First-principles data

Q: What does PBE give for tetragonal LaOCl [P4/nmm]?
A: The ΔEf is -3.17 eV/atom.
When LaOCl (P4/nmm) is measured, the formation enthalpy is -993.7 kJ/mol, or -3.433 eV/atom (powder, 298 K).

Task: estimate the revPBE+D3 result for CuLaOTe [P4/nmm, #129].
Answer: ΔEf -1.86 eV/atom

Q: What does BEEF-vdW give for CoSn-type PbRh?
A: The ΔEf is -0.04 eV/atom.
Experiment gives it a formation enthalpy of -33 kJ/mol (high-temperature direct synthesis calorimetry).

Q: What does vdW-DF3-opt2 give for hexagonal perovskite Ba5O15Ta4?
A: The ΔEf is -3.27 eV/atom.

Q: What does PBE+U give for Fe2O4Ti [Imma, #74]?
A: The ΔEf is -2.32 eV/atom.
When Fe2O4Ti (alloy, Fd-3m) is measured, the formation enthalpy is -1491 kJ/mol (298.15 K, assessed from experimental phase-equilibrium data).

Q: What does revPBE give for ClH4N phase III?
A: The ΔEf is -0.50 eV/atom.
Measurements on ClH4N (solid, Pm-3m) find a formation enthalpy of -314.4 kJ/mol (298 K).

Q: What does HSE06 give for alpha-MgH2 [P42/mnm]?
A: The ΔEf is -0.22 eV/atom.
Experimentally, it has a formation enthalpy of -75.3 kJ/mol (298.15 K).

Q: What does vdW-DF2 give for tetragonal CsAuI3 perovskite [I4/mmm]?
A: The ΔEf is -0.79 eV/atom.